CaMgLa4Zn6 (space group I4/mmm) by vdW-DF3-opt2 => formation enthalpy -0.29 eV atom⁻¹
TlLaInCuCl6 (space group R3) by WC (remark: doubtful: it includes the strain energy of another functional's geometry) => formation enthalpy -1.32 eV atom⁻¹
Mg2Zn4S5Se (space group P1) by MACE-MPA-0 (machine-learned potential) => formation enthalpy -0.99 eV atom⁻¹
TaCu2Al (space group P4/mmm) by LDA (remark: doubtful: it includes the strain energy of another functional's geometry) => formation enthalpy -0.11 eV atom⁻¹
NbPt3S8 (space group P-3m1) by rVV10 => formation enthalpy -0.54 eV atom⁻¹
HfZrO4 (space group Pmn2_1) by LDA (remark: doubtful: it includes the strain energy of another functional's geometry) => formation enthalpy -3.96 eV atom⁻¹
BaMg2Au4Zn (space group R-3m) by r2SCAN => formation enthalpy -0.56 eV atom⁻¹
In2CrAlO6 (space group R3) by r2SCAN => formation enthalpy -2.30 eV atom⁻¹
Hf4NbS10 (space group C2/m), two-dimensional structure, 1-layer slab by HSE06+D3(BJ) (remark: doubtful: it includes the strain energy of another functional's geometry) => formation enthalpy -1.57 eV atom⁻¹
Zr4IrGa (space group I422) by HSE06 (remark: doubtful: it includes the strain energy of another functional's geometry) => formation enthalpy -0.59 eV atom⁻¹
HfAgGe2 (space group P4/nmm) by PBEsol => formation enthalpy -0.37 eV atom⁻¹
YCo4Sn6 (space group I-42m) by LDA (remark: doubtful: it includes the strain energy of another functional's geometry) => formation enthalpy -0.36 eV atom⁻¹
Ti2CF2 MXene by r2SCAN (remark: doubtful: it includes the strain energy of another functional's geometry) => formation enthalpy -2.44 eV atom⁻¹
monoclinic MoTe2 by rVV10 => formation enthalpy -0.17 eV atom⁻¹ [experiment: formation enthalpy = -84 kJ/mol (powder, 298.15 K, quoted from O'Hare and Hope)]
MnPt6Zn5 (space group Cmmm) by HSE06 (remark: not the ground state; doubtful: it includes the strain energy of another functional's geometry) => formation enthalpy -0.73 eV atom⁻¹
RbMnVCl6 (space group P312) by SevenNet-l3i5 (machine-learned potential) => formation enthalpy -1.42 eV atom⁻¹
SnGe4STe2Se2 (space group Pm) by PET-OMat-S (machine-learned potential) => formation enthalpy -0.20 eV atom⁻¹
TaNiAl6 (space group C2) by TM (remark: doubtful: it includes the strain energy of another functional's geometry) => formation enthalpy -0.24 eV atom⁻¹
InAl2P2As (space group I-4m2) by SevenNet-l3i5 (machine-learned potential) => formation enthalpy -0.46 eV atom⁻¹
AuCu (space group I4_1/amd) by PBEsol => formation enthalpy -0.03 eV atom⁻¹ [experiment: AuCu (phase not stated): formation enthalpy = -4.46 kcal/mol, or -0.0967 eV/atom (298.15 K)]
W4Mn5Cr3Ge2Si2 (space group Fmm2) by HSE06 (remark: doubtful: it includes the strain energy of another functional's geometry) => formation enthalpy 0.67 eV atom⁻¹
Ti3C (space group Immm) by r2SCAN => formation enthalpy -0.52 eV atom⁻¹
K4SrCd3Bi4 (space group I-42m) by PBEsol => formation enthalpy -0.41 eV atom⁻¹
Sc6PAs5 (space group C2/m) by PET-OMat-S (machine-learned potential) => formation enthalpy -1.39 eV atom⁻¹
VFe2Pd6 (space group Fmmm) by MS0 (remark: doubtful: it includes the strain energy of another functional's geometry) => formation enthalpy -0.28 eV atom⁻¹
Zn2CdHg2Se2Te3 (space group Cm) by PET-OMAD-S (machine-learned potential) => formation enthalpy -0.34 eV atom⁻¹
BaTaSbO6 (space group P312) by r2SCAN => formation enthalpy -2.69 eV atom⁻¹
Mg2GaAl3O8 (space group R3m) by r2SCAN => formation enthalpy -3.08 eV atom⁻¹
Ge4C (space group R-3m) by r2SCAN => formation enthalpy 0.48 eV atom⁻¹
W2V2S5Te3 (space group Pm) by r²SCAN+D3(BJ) => formation enthalpy -0.69 eV atom⁻¹
Co11Pb5 (space group Pm-3m) by PBEsol => formation enthalpy 0.53 eV atom⁻¹
CdHg6SeS6 (space group Imm2) by r2SCAN => formation enthalpy -0.31 eV atom⁻¹